With MEAM (force field), we obtain for hcp Co in P63/mmc (-1.2% biaxial strain in the (0001) plane) a volume per atom of 10.9 Å³/atom. In experiments on unstrained Co (P63/mmc), the volume is 11.08 Å³/atom (diffraction).

With PET-MAD-S 1.6 (machine-learned potential), we obtain for CPb3 in P-4m2 a volume per atom of 27.7 Å³/atom.

Calculations on Ga₄C in P4̄3m with MS2 yield a volume per atom of 15.9 Å³/atom.

With PET-OMat-S (machine-learned potential), we obtain for MgSiN₂ in P6̄m2 a volume per atom of 10.1 Å³/atom.

Calculations on AlP2N3 in C2/m (+0.5% biaxial strain in the (001) plane) with rev-vdW-DF2 yield a volume per atom of 12.3 Å³/atom.

With PBE, we obtain for Sc3GaO6 in R3 a volume per atom of 11.5 Å³/atom.

Calculations on HfSn₂S₆ in P3̄m1 (-1% biaxial strain in the (0001) plane) with r2SCAN+D3(BJ) yield a volume per atom of 22.4 Å³/atom.

Calculations on Sn₃SeTe₂ in P3̄m1 with PBEsol yield a volume per atom of 29.4 Å³/atom.